DFT results

PBE predicts that a (100) slab of tetragonal PdNiGe in P4/nmm, #129 (3.6 Å thick) has a surface energy of 1.37 J/m².

Experiment gives PbCrO4 (P21/c) a volume of 14.67 Å³/atom (diffraction). PBEsol predicts that monoclinic PbCrO₄ in P2₁/c, #14 has a volume of 14.4 Å³ per atom.

Measurements on SnSe (orthorhombic (GeS-type, Pnma)) find an electron affinity of 4.03 eV ((100) face, photoemission plus optical absorption). HSE06 gives a sheet of α-SnSe in Pnma (2 layers) (remark: doubtful: the step to a band edge, which was taken from another method's bands, may not hold here) an electron affinity of 3.40 eV.

PBEsol gives Cu substituting for Ru in RuIrCo3 in Cm (25% Cu) a lattice constant a of 8.362 Å, a lattice constant b of 2.576 Å, a lattice constant c of 6.204 Å, a mean distance from the doped site to its 12 nearest neighbours of 2.548 Å and a change in volume per atom of -0.377 %.

LDA predicts that monoclinic FeNi₂B₃ in C2/m, #12 has a density of states within about 0.4 eV of the Fermi level of 0.474 states/eV per atom, a spin polarisation near the Fermi level of -20.04 % and a largest spin moment on one atom of 0.803 μB.

PBE predicts that wurtzite GaSb in P63mc has a volume of 29.9 Å³ per atom.

PBE gives a (10-10) slab of trigonal Ti₄Al₂CN in P-3m1, #164 (7.8 Å thick) (remark: doubtful: it includes the strain energy of another functional's geometry) a surface energy of 2.54 J/m².

PBEsol predicts that a (10-10) film of SnCu (about 11 Å thick, with Ti for the outermost Sn) has a mean distance to the nearest neighbour of 2.508 Å, a height between the outermost atoms of 7.214 Å and a distance from a replaced site to the nearest atom of the rest of the film of 2.517 Å.